DFT results

r²SCAN+rVV10 run on monoclinic NaTi(CO3)(PO4) (space group P2_1) finished: density = 2.61 g/cm³, energy above competing phases = 53 meV/atom, cohesive energy = 5.78 eV/atom
r2SCAN run on monoclinic Ta2V2C3 (space group C2/m), interstitial oxygen finished: binding energy of one added O atom = 2.75 eV, volume that one added O atom takes up = 4.0 Å³, change of the cell's net moment with one O atom added = 0.00 μB
r2SCAN run on rhombohedral Al4C3 (space group R-3m) finished: volume = 11.4 Å³ per atom [lab value: volume = 11.42 Å³/atom (diffraction)]
the study of a defect (r²SCAN, against HSE06's band edges, with one trapped carrier's self-interaction removed) run on fergusonite LuNbO4, interstitial lithium finished: defect's formation energy in mid-gap, under the growth that favours it = -0.04 eV, interstitial's formation energy in mid-gap, from its element = -1.49 eV
r²SCAN+rVV10 run on InGaAsP (space group R3m), (11-20) surface finished: semilocal electron affinity = 4.53 eV, semilocal ionisation energy = 4.88 eV
r²SCAN+rVV10 run on tetragonal Tl2HgSnSe4 (space group I-42m), (310) face finished: surface energy = 0.41 J/m²
r2SCAN run on triclinic K4CrO4 (space group P-1), (10-1) face finished: adsorption energy of OH by r2SCAN = -1.54 eV, adsorption energy of OOH by r2SCAN = 1.62 eV, adsorption energy of OH less that of OOH by r2SCAN = -3.157 eV
HSE06 run on tetragonal KCdAs (space group P4/nmm) finished: calculated least direct gap = 0.90 eV, calculated band gap with spin-orbit coupling = 0.79 eV
r2SCAN run on Ho6WO12 (space group R-3) finished: density = 9.03 g/cm³, energy above competing phases = -15 meV/atom
r2SCAN run on C11b WSi2, dilute Ru solute finished: heat of solution of Ru = -0.52 eV, heat of solution of Ru at saturation = 1.18 eV, change of volume by one atom of Ru = -1.7 Å³
r2SCAN run on ZrAg2Si2 (space group I4/mmm) finished: density = 7.09 g/cm³, energy above competing phases = 225 meV/atom, cohesive energy = 4.32 eV/atom, states at Fermi level = 0.31 per eV per atom
HSE06 run on monoclinic K3Mn2O8 (space group P2_1/m) (remark: the magnetic order is undecided) finished: net moment = 0.08 μB per atom
r²SCAN, with faces that a learned potential relaxed and DFT didn't run on yavapaiite-type BaGe(PO4)2 finished: formation energy of a 5 nm particle, from slabs that a learned potential relaxed and DFT didn't = -2.463 eV per atom
r2SCAN run on Lu2ZrO5 (space group P-1) finished: volume = 13.0 Å³ per atom
HSE06, as a correction to r²SCAN+rVV10 run on chalcopyrite CuAlTe2, (110) face finished: ionisation energy by HSE06 = 5.42 eV, electron affinity by HSE06 at the most stable face = 3.16 eV
r2SCAN run on triclinic NaSr2Si3O8(OH) (space group P-1) finished: net moment = 0.00 μB per atom